Calculated properties

| Crystal | Space group | Case | Functional | Result | experiment |
|---|---|---|---|---|---|
| Fe₂HfSi₂ | I4/mmm | - | r²SCAN | volume 14.0 Å³ per atom | - |
| OSZr | Pmmn | - | GGA-PBE | energy of formation -2.35 eV per atom | - |
| CoPTh | P6₃/mmc | - | r²SCAN | energy of formation -1.11 eV per atom | - |
| BrI₄Ta | P1̄ | - | r2SCAN+rVV10 | energy of formation -0.62 eV per atom | - |
| Bi₂K₂LaLi | P4̄m2 | - | r²SCAN | net moment 0.00 μB per atom | - |
| FeGeMg | P4/nmm | - | r2SCAN+rVV10 | volume 15.9 Å³ per atom | - |
| Bi₂O₄RbTl | C2 | - | HSE | theoretical band gap 2.76 eV | - |
| Cd₂CuInSe₄ | I4̄2m | - | r2SCAN+rVV10 | energy of formation -0.62 eV per atom | - |
| FeGaNa₂O₄ | R3̄m | - | r2SCAN with spin-orbit coupling in second variation | anisotropy constant K in r2SCAN -0.49 MJ/m³; anisotropy energy per magnetic atom in r2SCAN -0.255 meV; orbital moment of the most magnetic atom in r2SCAN 0.012 μB | - |
| Ba3ZnMn2O6 | C2 | - | HSE | net moment 0.00 μB per atom | - |
| monazite-type CrLaO₄ | - | double counting: fixed, kelvin: 600 | PBEsol+DMFT at 600 K with a fixed double counting, paramagnetic | mass enhancement by DMFT 2.1; electronic heat capacity coefficient γ by DMFT, per formula unit 59.3 mJ/(mol K²); paramagnet's largest lasting local moment along one axis by DMFT 0.9 μB; largest instantaneous local moment along one axis by DMFT 1.80 μB | - |
| Mn₇Rb₂S₈ | C222 | - | GGA-PBE | theoretical least direct gap 1.34 eV | - |
| AgO₄Se | C2/c | - | r²SCAN | theoretical least direct gap 0.62 eV | - |
| double perovskite Br₆Cs₂NaSc | Fm3̄m | - | HSE | net moment 0.00 μB per atom | - |
| F₇Fe₂Tl | Pmc2₁ | - | r2SCAN+U | net moment 0.00 μB per atom | - |
| Au₃Rb₂ | R3̄m | - | r²SCAN | volume 35.7 Å³ per atom | Au3Rb2 (Immm): volume 28.51 Å³/atom (diffraction) |